DFT results

BaZnTe2O7 [#40], biaxially strained by -1% in the (001) plane by r2SCAN -> calculated band gap 2.48 eV
HgF2 [Pnma], +1% uniaxial strain along [100] by HSE06 -> calculated band gap 2.72 eV
B1 AlN, biaxially strained by -1.2% in the (001) plane by LDA -> calculated band gap 4.50 eV [lab value: unstrained AlN (2H, P63mc): band gap 6.2 eV (300 K)]
BaAgAuTe2 [#67] by HSE06 -> calculated band gap 1.22 eV
In2CoNiSb2 [#160] by r²SCAN+rVV10 -> calculated band gap 0.00 eV
Au2ZnCl4 [#82] by HSE06 -> calculated band gap 2.20 eV
TiRuFeGe [#216] by r2SCAN -> calculated band gap 0.40 eV
CaMgZn2Bi2N6 [#1] by HSE06 -> calculated band gap 1.01 eV
ScCo3B2 [#191], +3% strain applied along the [11-20] axis by HSE06 -> calculated band gap 0.00 eV
cubic ZnO2 by TASK -> calculated band gap 3.47 eV [lab value: ZnO2 (Pa-3): band gap 4.5 eV (nanostructure, optical measurement)]
Ge2O3 [#148] by DSH -> calculated band gap 4.67 eV
NaSr2InI2Br4 [#1], under 2 GPa by DD-r²SCANH -> calculated band gap 4.64 eV